{"formula": "monoclinic TaNbW2C2", "sg": "Pm", "xc": "DFT (LDA)", "remark": "doubtful: it includes the strain energy of another functional's geometry", "E_form [eV atom⁻¹]": -0.37}
{"formula": "rhombohedral Ga5P3Sb2", "sg": "R3m", "xc": "PBEsol+D3(BJ)", "calculated energy gap [eV]": 0.00}
{"formula": "orthorhombic Sc2Ga2InN5", "sg": "Immm", "xc": "SevenNet-0 (machine-learned potential)", "volume [Å³ per atom]": 11.2}
{"formula": "rhombohedral Cr3Co4Zn", "sg": "R-3m", "xc": "r2SCAN+rVV10", "total magnetic moment per atom [μB per atom]": 1.02}
{"formula": "Ni2GaAl", "sg": "P63/mmc", "xc": "vdW-DF2", "E_form [eV atom⁻¹]": -0.38}
{"formula": "rhombohedral Ga4AlP3As2", "sg": "R3m", "xc": "SCAN+rVV10", "remark": "doubtful: it includes the strain energy of another functional's geometry", "E_form [eV atom⁻¹]": -0.46}
{"formula": "Cs2AgBiBr6", "sg": "Fm-3m", "case": "at 4 GPa", "xc": "DFT (LDA)", "me* [m_0]": 0.26}
{"formula": "Pd7Tl", "sg": "I4/mmm", "xc": "MS-B86bl", "E_form [eV atom⁻¹]": -0.09}
{"formula": "SNF", "sg": "P-421c", "xc": "DD-r2SCANH", "calculated energy gap [eV]": 6.54}
{"formula": "monoclinic ZnTeO4", "sg": "P2/c", "case": "ε_biax = +3.6% in the (010) plane", "xc": "DFT (r2SCAN)", "strain energy per atom [meV atom⁻¹]": 23.65, "mean in-plane stress (negative in compression) [GPa]": 9.089}
{"formula": "rhombohedral ZrP", "sg": "R3m", "xc": "DFT (PBEsol)", "remark": "doubtful", "ρab (phonon-limited, 300 K) [μΩ cm]": 25.25, "phonon-limited resistivity along the c axis at 300 K [μΩ cm]": 61.08, "electron-phonon mass enhancement parameter λ": 0.120, "electron mean free path at 300 K [nm]": 14.31}
{"formula": "NiY2GeO6", "sg": "R-3", "xc": "r2SCAN+rVV10", "maximum site-projected spin moment [μ_B]": 1.669}
{"formula": "tetragonal NaLiIn2O4", "sg": "I-4", "xc": "r2SCAN+D3(BJ)", "static dielectric constant": 7.1}
{"formula": "tetragonal Rb2MgCl2Br2", "sg": "I4/mmm", "xc": "SCAN+rVV10", "hole effective mass (harmonic mean over directions) [m_0]": 1.831}
{"formula": "chalcopyrite ZnSiAs2", "experimental value": "formation enthalpy = -92.9 kJ/mol", "xc": "PET-MAD-S 1.6 (machine-learned potential)", "E_form [eV atom⁻¹]": -0.28}
{"formula": "monoclinic Ag2CdGeS3Se", "sg": "Cm", "xc": "hybrid DFT (HSE06)", "volume [Å³ per atom]": 24.0}
{"formula": "rhombohedral CsLaIn2Br6", "sg": "R3", "xc": "hybrid DFT (HSE06)", "calculated energy gap [eV]": 3.92}
{"formula": "monoclinic Al4SnO8", "sg": "C2/m", "xc": "B3LYP", "calculated energy gap [eV]": 5.80}
{"formula": "rhombohedral Sr2AuO2Br", "sg": "R-3m", "xc": "SevenNet-l3i5 (machine-learned potential)", "minimum optical phonon frequency ω_min at the Γ point (imaginary modes negative) [1/cm]": 45.64}
{"formula": "InGeSb", "sg": "Cm", "xc": "DFT (PBEsol)", "volume [Å³ per atom]": 23.7}
{"formula": "hexagonal Ta2ZrN3", "sg": "P63/mmc", "xc": "r2SCAN+SOC", "electronic density of states near the Fermi level (within about 0.4 eV) [states/eV per atom]": 0.358}
{"formula": "rhombohedral CdZnS2", "sg": "R3m", "case": "+4.5% shear, axes [0001] and [11-20]", "xc": "DFT (PBEsol)", "strain energy per atom [meV atom⁻¹]": 2.691, "stress in shear [GPa]": 0.879}
{"formula": "orthorhombic Zr3Pd4BiAs3", "sg": "I222", "xc": "PET-OMAD-S (machine-learned potential)", "E_form [eV atom⁻¹]": -0.64}
{"formula": "rhombohedral In3Ga2P4Sb", "sg": "R3m", "xc": "PET-OMAD-S (machine-learned potential)", "volume [Å³ per atom]": 24.8}
{"formula": "W2GaC", "sg": "R3m", "xc": "LAK", "remark": "doubtful: it includes the strain energy of another functional's geometry", "E_form [eV atom⁻¹]": 0.19}
{"formula": "orthorhombic NbGa", "sg": "Cmcm", "xc": "DFT (r2SCAN)", "electronic density of states near the Fermi level (within about 0.2 eV) [states/eV per atom]": 0.250, "average vF [10⁵ m/s]": 4.347, "directionally averaged bare plasma frequency [eV]": 3.120, "⟨ρλ⟩ (orientational average) [10⁻¹⁶ Ω m²]": 27.43}
{"formula": "cubic Ru2CuAl", "sg": "Fm-3m", "xc": "DFT (PBEsol)", "volume [Å³ per atom]": 12.8}
{"formula": "K2PtC2", "sg": "P-3m1", "xc": "rMS-RPBEl", "E_form [eV atom⁻¹]": -0.08}
{"formula": "zinc-blende CdSe", "case": "ε_biax = -1.2% in the (110) plane", "experimental value": "unstrained CdSe (P63mc): volume = 28.05 Å³/atom (diffraction)", "xc": "DFT (r2SCAN)", "volume [Å³ per atom]": 28.6}
{"formula": "orthorhombic Al2InGaPSb3", "sg": "Amm2", "xc": "DFT (PBEsol)", "vL (polycrystal) [km s⁻¹]": 4.323, "transverse sound velocity vt of the polycrystalline aggregate [km s⁻¹]": 2.370, "Debye temperature ΘD from the average sound velocity [K]": 259.2}
{"formula": "tetragonal PtZn2In", "sg": "I-4m2", "xc": "DFT (r2SCAN)", "crystallographic density Dx [g cm⁻³]": 11.50, "mean nearest-neighbour distance [Å]": 2.815, "lattice constant a [Å]": 4.015, "c-axis lattice parameter [Å]": 7.893, "average nearest-neighbor distance at the 12-coordinate Zn site [Å]": 2.823}
{"formula": "tetragonal CdZnGe2Bi4", "sg": "I-4", "case": "ε_biax = -3% in the (001) plane", "xc": "hybrid DFT (HSE06)", "volume [Å³ per atom]": 32.3}